DFT results

SrGa2B2O7 (Cmcm) by PBEsol, at 300 K with vibrations => V(300 K) from PBEsol including phonons 11.72 A^3/atom; vs experiment: volume = 11.67 Å³/atom (diffraction)